First-principles data

Within r2SCAN, Dy2Hf2O7 pyrochlore is found to have a formation energy of -3.9 eV per atom.
Within r2SCAN, CsCu4P2 (space group R-3m, #166) is found to have a formation energy of -0.2 eV per atom.
Within HSE06, MgNiTi4O10 (space group Pmma, #51) is found to have a formation energy of -3.0 eV per atom.
Ba3Ge2H2O6 (space group R-3m, #166) was studied in r²SCAN+rVV10, where its formation energy equals -2.2 eV per atom.
Within r²SCAN+rVV10, CaSnF6 (space group P-31c) is found to have a formation energy of -3.4 eV per atom.
Within r²SCAN+rVV10, YSn2O3Cl (space group P4/nmm) is found to have a formation energy of -2.3 eV per atom.
Within HSE06, orthorhombic strontium plumbate (space group Pnma, #62) is found to have a formation energy of -1.7 eV per atom. As measured, it has a formation enthalpy of -949.4 kJ/mol (powder, 298.15 K, isoperibol solution calorimetry in 6M HCl).
Within r2SCAN, W5TcAs12 (space group P-1, #2) is found to have a formation energy of -0.1 eV per atom.
magnesium gallium selenide (space group P2/m, #10) was studied in rev-vdW-DF2, where its formation energy equals -0.7 eV per atom.
LiBiZn7Sn3O16 (space group P2, #3) was studied in r2SCAN, where its formation energy equals -1.7 eV per atom.
Co16MoO4(TeO6)4(TeO3)3 (space group P1) was studied in r²SCAN+U+rVV10, where its formation energy equals -1.3 eV per atom.
Sr3Sc2O5Te (space group P4/mmm, #123) was studied in r2SCAN, where its formation energy equals -3.2 eV per atom.
KSr2LaGe2Se2S6 (space group P21/m, #11) was studied in PBEsol, where its formation energy equals -1.3 eV per atom.
Within r2SCAN, Nb48CuC24 (space group P-31m, #162) (no spin) is found to have a formation energy of -0.5 eV per atom.
Within B3LYP, HgCd11Zn11BeO24 (space group P1, #1) is found to have a formation energy of -1.4 eV per atom.
MoIr2 (space group C2/c) was studied in r2SCAN, where its formation energy equals -0.4 eV per atom.
Within r²SCAN+rVV10, Ag13Te (space group P3, #143) is found to have a formation energy of 0.0 eV per atom.
Zr3Mo2Ga3B (space group P63/mcm, #193) was studied in PBEsol, where its formation energy equals -0.6 eV per atom.
Within r2SCAN, Tm2Rh3Ge (space group R-3m, #166) is found to have a formation energy of -1.0 eV per atom.
Within r2SCAN, HfGa (space group Cmcm, #63) is found to have a formation energy of -0.6 eV per atom.
Within r²SCAN+rVV10, SrPb4Bi5Cu5O10Se5 (space group P4/n, #85) is found to have a formation energy of -1.0 eV per atom.
Within r²SCANh, TlAgZn7Be7S16 (space group Cm) is found to have a formation energy of -0.9 eV per atom.
Cu3Ti4Te8 (space group P-3m1) was studied in r2SCAN, where its formation energy equals -0.5 eV per atom.
Within r2SCAN, rutile HfO2 (space group P42/mnm) is found to have a formation energy of -3.8 eV per atom. Experimentally, HfO2 (monoclinic, P21/c) has a formation enthalpy of -1144.7 kJ/mol (298 K).